r2SCAN+SOC predicts that tetragonal Al3CoIr2 (P4/mmm, #123) has a magnetization M of 0.07 Bohr magnetons per atom.

DFT-r2SCAN predicts that D019 GaFe3 ((0001) biaxial strain, ε_∥ = -3%, ε_⊥ = 0) has a calculated bandgap of 0.00 eV.

r2SCAN+D3(BJ) predicts that orthorhombic CCl3F (Pnma, #62) (remark: doubtful) has a hole effective mass (harmonic mean over directions) of 4.403 m_0.

DFT-HSE06 predicts that cubic AgScCs2H6 (Fm-3m, #225) has a density of 4.213 g cm⁻³, an average nearest-neighbor distance of 2.291 Å, a unit-cell parameter a of 8.748 Å and a mean first-shell distance at the H site of 2.058 Å.

LAK gives tetragonal Al2In2NAs3 (P-4m2, #115) a heat of formation of -0.34 eV atom⁻¹.

PBEsol+DMFT gives Fe5Al3 (Cmmm) (+1.5% uniaxial strain along [001], other dimensions held) a calculated bandgap of 0.00 eV.

LAK gives orthorhombic VCs3O4 (Imm2, #44) an average volume per atom of 24.2 Å³/atom.

DFT-r2SCAN gives tetragonal CuPd3Pt2 (P4/mmm, #123) (ε_[100] = -0.8%, uniaxial) an electronic density of states near the Fermi level (within about 0.2 eV) of 1.435 states/eV per atom, an E_strained − E_unstrained of 0.543 meV/atom and a uniaxial stress (tension positive) of -1.515 GPa.

DFT-r2SCAN predicts that trigonal MoWNbS6 (P3m1, #156) (ε_[11-20] = +1.5%, uniaxial) has an electronic density of states near the Fermi level (within about 0.2 eV) of 0.294 states/eV per atom.

DFT-HSE06 predicts that rhombohedral CdLaPS (R-3m, #166) has a calculated bandgap of 1.34 eV.

DFT-r2SCAN gives Cd2GeSiN4 (I-42m) (+3% biaxial strain in the (001) plane, other dimensions held) a hole effective mass (harmonic mean over directions) of 1.553 m_0, an E_strained − E_unstrained of 24.68 meV/atom and an average in-plane stress (tensile positive) of 10.22 GPa.

DFT-r2SCAN predicts that gamma-Ni3Mo ((001) biaxial strain, ε = +1.6%) has an average volume per atom of 11.8 Å³/atom. Experiment gives unstrained Ni3Mo (Pmmn) a volume of 11.90 Å³/atom (diffraction).